| crystal | symmetry | case | method | remark | result | experiment |
|---|---|---|---|---|---|---|
| TaNb2CN2 | P3m1 | +1.5% biaxial strain in the (0001) plane | PBEsol | - | N(E) within ~0.2 eV of EF 0.411 states/eV per atom; strain energy 10.74 meV/atom; avg. in-plane stress (+ = tension) 10.54 GPa | - |
| Ca6SnSiN2 | Fm-3m | - | r2SCAN | - | density ρ 3.049 g/cm³; nearest-neighbor distance averaged over all atoms 2.618 Å; lattice parameter a 9.671 Å; ⟨dNN⟩ (Sn site, 12-fold coordination) 3.419 Å | - |
| BaF2 | Fm-3m | on the lattice of SrF2 | GW (G0W0 from PBEsol) | - | calculated energy band gap 10.33 eV | unstrained BaF2 (cubic fluorite, Fm-3m): band gap 11.0 eV |
| hexagonal TiMoSe4 | P-6m2 | - | r2SCAN+rVV10 | - | N(E) within ~0.2 eV of EF 0.174 states/eV per atom | - |
| GeSiO4 | P2/c | +1% biaxial strain in the (001) plane | PET-OMAD-S (machine-learned potential) | - | average volume per atom 8.6 Å³ per atom | - |
| WRu4Ir | Amm2 | -1.2% uniaxial strain along [100] | PBE | - | calculated energy band gap 0.00 eV | - |
| Ga7AlP3As5 | Pm | +1% biaxial strain in the (001) plane | PBEsol | - | average volume per atom 22.0 Å³ per atom | - |
| Cu | - | - | LDA | - | B0 187 GPa | bulk modulus 137.3 GPa (fcc, 300 K, resonant ultrasound spectroscopy) |
| ScSbSe2Te | - | 2D sheet, under an in-plane biaxial strain of +1% | LDA | without LO-TO splitting | highest phonon wavenumber at q = 0 (without LO–TO splitting) 254 cm^-1 | - |
| orthorhombic PbSnSSe | Amm2 | uniaxially strained by +1.6% along [100], zero transverse strain | vdW-DF-C09 | - | hole effective mass (harmonic mean over directions) 0.133 mₑ; strain energy 1.824 meV/atom; uniaxial normal stress (compression negative) 1.354 GPa | - |
| trigonal AuCrTe2 | P-3m1 | - | HSE03 | - | calculated energy band gap 0.00 eV | - |
| monoclinic NbSn2Te6 | C2/m | - | optB88-vdW | doubtful: the average over energy may be far from the value at the Fermi level itself, and can even change the other way | N(E) within ~0.2 eV of EF 0.469 states/eV per atom | - |
| tetragonal SrPbHfTiO6 | I-4 | +1% (100) biaxial strain | MACE-MPA-0 (machine-learned potential) | - | strain energy 1.704 meV/atom; avg. in-plane stress (+ = tension) 1.915 GPa | - |
| YInAl2O6 | R32 | on the lattice of LaYAl2O6 | PBEsol | without LO-TO splitting | highest phonon wavenumber at q = 0 (without LO–TO splitting) 691 cm^-1 | - |
| hexagonal InGaN2 | P-6m2 | - | PBE | doubtful | N(E) within ~0.2 eV of EF 0.012 states/eV per atom | - |
| Al4TeSe2S | P3m1 | - | MACE-MPA-0+D3(BJ) (machine-learned potential) | - | E_form -0.60 eV/atom | - |
| rock-salt GeSe | - | - | PBE | - | B0 58 GPa | GeSe (Pnma): bulk modulus 37.9 GPa |
| KF | - | 2D sheet | HSE06 | - | calculated energy band gap 6.62 eV | - |
| tetragonal NbW2 | I4/mmm | - | PBE+SOC | - | calculated energy band gap 0.00 eV | - |
| HfTiNb2N4 | P2/m | - | LAK | - | N(E) within ~0.2 eV of EF 0.392 states/eV per atom | - |
| orthorhombic VMoSi2 | Pmmm | - | PBEsol | - | calculated energy band gap 0.00 eV | - |
| rhombohedral LaSbSc2O6 | R32 | - | mBJ | - | average electron effective mass 0.52 mₑ | - |
| orthorhombic Mn | Fmmm | under 5 GPa | MEAM (force field) | doubtful | average volume per atom 12.1 Å³ per atom | Mn (I-43m) at ambient pressure: volume 12.20 Å³/atom (diffraction) |
| rhombohedral TiZrO4 | R-3m | under 5 GPa | r2SCAN | - | lattice parameter a 3.510 Å; unit cell dimension c 33.57 Å; density ρ 5.649 g/cm³; nearest-neighbor distance averaged over all atoms 2.069 Å; shortest O–X distance (X in the first shell) 1.959 Å; distance from O to its farthest first-shell neighbor 2.534 Å | TiZrO4 (orthorhombic, Pbcn) at ambient pressure: density 5.06 g/cm³ |